{"compound": "Ce₄O₄I₃Br", "space_group": "P4mm, tetragonal", "method": "r²SCAN+rVV10", "magnetisation μ0M [T]": 0.16}
{"compound": "Ca₃LaNi₂", "space_group": "C2/m, monoclinic", "method": "r²SCAN+rVV10", "magnetisation μ0M [T]": 0.001, "P(EF) [%]": 5}
{"compound": "Na₃CoF₇", "space_group": "Cm, monoclinic", "method": "r²SCAN+U", "magnetisation μ0M [T]": 0.084}
{"compound": "BaCu2RhF8", "space_group": "C2/m", "method": "DFT (r2SCAN)", "magnetisation μ0M [T]": 0.067, "P(EF) [%]": -100}
{"compound": "Y5Rh2Bi", "space_group": "I4/mcm", "method": "DFT (r2SCAN)", "magnetisation μ0M [T]": 0.024, "P(EF) [%]": -4}
{"compound": "VCo₂Ni₅", "space_group": "Fmm2, orthorhombic", "method": "DFT (r2SCAN)", "magnetisation μ0M [T]": 0.66, "P(EF) [%]": -71}
{"compound": "Sr₃NiIrO₆", "space_group": "R3̄c, rhombohedral", "method": "r²SCAN+U", "magnetisation μ0M [T]": 0.078}
{"compound": "Ce₂VZnAs₂O₂", "space_group": "P4̄m2, tetragonal", "method": "DFT (r2SCAN)", "magnetisation μ0M [T]": 0.40, "P(EF) [%]": 100}
{"compound": "CuBeCr₄S₈", "space_group": "F4̄3m, cubic", "method": "DFT (r2SCAN)", "magnetisation μ0M [T]": 0.55, "P(EF) [%]": 96}
{"compound": "Ba₆RhAg₃", "space_group": "P2₁/c, monoclinic", "method": "DFT (r2SCAN)", "magnetisation μ0M [T]": 0.012, "P(EF) [%]": -2}
{"compound": "V2O2(CN2)", "space_group": "P-3m1", "method": "DFT (r2SCAN)", "magnetisation μ0M [T]": 0.66}
{"compound": "RhPt₃Cu₂", "space_group": "P4/mmm, tetragonal", "method": "DFT (r2SCAN)", "magnetisation μ0M [T]": 0.24, "P(EF) [%]": -6}
{"compound": "Cs₄AmF₁₀", "space_group": "C2/m, monoclinic", "method": "DFT (r2SCAN)", "magnetisation μ0M [T]": 0.10}
{"compound": "Li₄PbCu₃F₁₂", "space_group": "Im3̄, cubic", "method": "r²SCAN+U", "magnetisation μ0M [T]": 0.17}
{"compound": "Ba₂RuRhSi₂", "space_group": "P4̄m2, tetragonal", "method": "r²SCAN+rVV10", "magnetisation μ0M [T]": 0.049, "P(EF) [%]": 45}
{"compound": "Cs₂RhBr₂F₄", "space_group": "I4/mmm, tetragonal", "method": "r²SCAN+rVV10", "magnetisation μ0M [T]": 0.056}
{"compound": "LiNpHfS₄", "space_group": "Imma, orthorhombic", "method": "DFT (r2SCAN)", "magnetisation μ0M [T]": 0.28, "P(EF) [%]": 86}
{"compound": "Mn7V(PO4)12", "space_group": "P1", "method": "r²SCAN+U", "magnetisation μ0M [T]": 0.090, "P(EF) [%]": 96}
{"compound": "MnFe2Pd6", "space_group": "C2/m", "method": "DFT (r2SCAN)", "magnetisation μ0M [T]": 1.13, "P(EF) [%]": -61}
{"compound": "CrNiP", "space_group": "Pnma", "measured": "net moment 0.272 μB/atom (with 9.7% by weight of a second CrNiP phase, at 4.2 K, from an Arrott plot of magnetisation, on a polycrystal)", "method": "DFT (r2SCAN)", "magnetisation μ0M [T]": 0.99, "P(EF) [%]": 75}
{"compound": "YScNb2Ge2", "space_group": "P4mm", "method": "DFT (r2SCAN)", "magnetisation μ0M [T]": 0.13, "P(EF) [%]": 38}
{"compound": "Ca₂PbOsO₆", "space_group": "R3, rhombohedral", "method": "DFT (r2SCAN)", "magnetisation μ0M [T]": 0.16, "P(EF) [%]": 100}
{"compound": "FeCo₈", "space_group": "I4/mmm, tetragonal", "method": "DFT (r2SCAN)", "magnetisation μ0M [T]": 2.07, "P(EF) [%]": -60}
{"compound": "Tl2AcPuS4", "space_group": "P2/m", "method": "r²SCAN+rVV10", "magnetisation μ0M [T]": 0.25}
{"compound": "LaYCr₂O₈", "space_group": "I4̄m2, tetragonal", "method": "r²SCAN+U", "magnetisation μ0M [T]": 0.14}
{"compound": "ZnPuO₄", "space_group": "Pnc2, orthorhombic", "method": "DFT (r2SCAN)", "magnetisation μ0M [T]": 0.30}
{"compound": "CsLi₂PuBr₆", "space_group": "R3, rhombohedral", "method": "r²SCAN+rVV10", "magnetisation μ0M [T]": 0.19}
{"compound": "CaIrF₆", "space_group": "Fm3̄m, cubic", "method": "DFT (r2SCAN)", "magnetisation μ0M [T]": 0.080}
{"compound": "CoRhPt2", "space_group": "P4mm", "method": "DFT (r2SCAN)", "magnetisation μ0M [T]": 0.81, "P(EF) [%]": -44}
{"compound": "Mn₃ZnC₂", "space_group": "P6₃/mmc, hexagonal", "method": "DFT (r2SCAN)", "magnetisation μ0M [T]": 1.33, "P(EF) [%]": -25}
{"compound": "Sc₆Ir₅Pt", "space_group": "Cmmm, orthorhombic", "method": "DFT (r2SCAN)", "magnetisation μ0M [T]": 0.015, "P(EF) [%]": 23}
{"compound": "Pd₄AgAu", "space_group": "P2/c, monoclinic", "method": "DFT (r2SCAN)", "magnetisation μ0M [T]": 0.063, "P(EF) [%]": -51}